Within r²SCAN, of the electrons alone, at long wavelengths, Ba3MgTaNbO9 [P3m1, trigonal] is found to have a refractive index of 2.090 and a birefringence Δn of 0.029. Within r²SCAN+D4, a (110) slab of AsTeSe4 [C2/m, monoclinic] is found to have a surface energy γ of 0.20 J/m2. The (110) surface of Cu2InAlSe4 [I-4] was studied in r²SCAN, where its semi-local DFT ionization potential (IP) equals 5.21 eV and its semi-local DFT electron affinity (EA) equals 4.39 eV. ScRh2Si (scandium rhodium silicide) [Cmcm, orthorhombic] was studied in r²SCAN, where its total magnetic moment per atom equals 0.00 μB per atom. Y2Si3O3N4 [P21, monoclinic] was studied in r²SCAN+rVV10, where its total magnetic moment per atom equals 0.00 μB per atom. Within r²SCAN, Sr2MgGe2O7 melilite is found to have a computed bandgap of 4.38 eV. GaAl7N8 (gallium aluminum nitride) [Cm, monoclinic] was studied in r²SCAN, where its shear modulus μ equals 130 GPa and its elastic modulus (E) equals 323 GPa. Within r²SCAN+rVV10, TiTaTe4 (titanium tantalum telluride) [P-3m1, trigonal] is found to have a total magnetic moment per atom of 0.00 μB per atom. intermetallic Ti2NbBi [P4/mmm, tetragonal] was studied in r²SCAN, where its degree of elongation of the equilibrium particle shape equals 1, its ECS flatness equals 1.224, its Wulff area fraction of the main facet family equals 48 %, its Wulff-averaged surface energy equals 1.24 J/m2, its formation energy of a 5-nanometer particle equals 0.033 eV/atom and its Wulff crystal sphericity equals 0.88. Within r²SCAN+rVV10, Ti3O (titanium oxide) [P-31c, trigonal] is found to have a V/N of 13.4 Å³/atom. As measured, it has a volume of 13.72 Å³/atom (diffraction). Within r²SCAN, the (112) surface of AgMgGaSe3 [Cm] is found to have a surface energy γ of 0.40 J/m2. Within r²SCAN, a (11-20) slab of strontium tantalum gallium silicate (Sr3Ga3TaSi2O14) [P321, trigonal] (remark: may be polar) is found to have a surface energy γ of 1.48 J/m2. ZrNb2SiC [Cmcm, orthorhombic] was studied in r²SCAN, where its total magnetic moment per atom equals 0.00 μB per atom. Within PBE0, Ca7ScF16 (calcium scandium fluoride) [Fm-3m, cubic] (remark: the magnetic order is undecided) is found to have a total magnetic moment per atom of 0.04 μB per atom. A (10-10) slab of TaNi15Si24 (tantalum nickel silicide) [P3m1, trigonal] (without spin polarization) was studied in r²SCAN, where its surface energy γ equals 1.46 J/m2. A (211) slab of intermetallic Y16Rh15Sn [Fm-3m, cubic] was studied in r²SCAN, where its surface energy γ equals 1.38 J/m2.